Calculated properties

compound	symmetry	case	method	remark	result	measured
triclinic magnesium pyroborate	-	-	DFT (r2SCAN)	-	shear modulus 66 GPa; Young's modulus 170 GPa	Mg2B2O5 (phase not stated): Young's modulus = 264.6 GPa (single crystal, whisker, along its axis)
NbS4	C2/c	-	HSEsol	-	net magnetic moment 0.00 μB per atom	-
MnAgF₅	C2/c	-	r2SCAN+U	-	formation energy -2.18 eV per atom	-
ThInBaTlTe₅	Cmc2₁	-	hybrid DFT (HSE06)	-	computed least direct gap 1.54 eV	-
BiMnAs₂	Fd3̄m	-	DFT (r2SCAN)	-	density 7.74 g/cm³; energy above competing phases 120 meV/atom; cohesive energy 2.93 eV/atom; states at Fermi level 0.29 per eV per atom	-
AlYC₄	I4₁/amd	-	DFT (r2SCAN)	-	computed band gap 0.00 eV	-
Pd₃S₄Cl₂	C2/m	-	GLLB-SC	-	computed excess of the least direct gap over the band gap in GLLB-SC 0.47 eV	-
FeMnLaSrO₆	R3	transition: Curie	r2SCAN+U fit to orders, Monte Carlo	-	Curie temperature by the fit to orders 158 K	-
Ni₃Mg₄LiO₈	P4/mmm	-	DFT (r2SCAN)	-	formation energy -2.15 eV per atom	-
Tl₄TeO₅	P1̄	-	r2SCAN+rVV10	-	mean electron effective mass 0.37 electron masses	-
VCoSiO₅	Cc	-	r2SCAN+U	-	volume 11.2 Å³ per atom	-
sodium superoxide	Immm	-	DFT (r2SCAN)	-	volume 12.8 Å³ per atom	NaO2 (Pnnm): volume = 13.53 Å³/atom (diffraction)
GaAgLa₂O₆	R3̄	-	DFT (r2SCAN)	-	net magnetic moment 0.00 μB per atom	-
RhScGe	Pnma	-	DFT (r2SCAN)	-	formation energy -1.00 eV per atom	-
PdEu₃CaN₂	R3m	-	DFT (r2SCAN)	the magnetic order is undecided	largest atomic moment 6.57 μB; magnetisation 0.00 T; size of the spin polarisation at Fermi level 0.0 %; lead of parallel spins over the best other order -1 meV per magnetic atom	-
Ag₅H₂F₁₂	C2/m	-	DFT (r2SCAN)	the magnetic order is undecided	net magnetic moment 0.05 μB per atom	-
Th₂CsSe₆	Immm	-	DFT (r2SCAN)	-	computed band gap 0.00 eV	-
InPdY	P6̄2m	-	DFT (r2SCAN)	-	formation energy -0.90 eV per atom	-
FeNiLiO₃	Imm2	transition: Néel	r2SCAN+U fit to orders	-	Curie-Weiss temperature by the fit to orders -381 K	-
V2ZnC	P63/mmc	-	DFT-PBE	-	shear modulus 105 GPa; Young's modulus 258 GPa	-
Fe₂CaO₂S₂	P2₁/c	-	DFT (r2SCAN)	-	volume 18.1 Å³ per atom	-
USi	Cmcm	-	DFT (r2SCAN)	-	volume 20.0 Å³ per atom	-
cesium calcium chloride	P6₃/mmc	-	DD-RSH-CAM with spin-orbit coupling	-	computed excess of the least direct gap over the band gap by DD-RSH-CAM 0.00 eV	-
Cu₃PtSr₂	P6/mmm	-	DFT (r2SCAN)	-	shear modulus 27 GPa; Young's modulus 70 GPa	-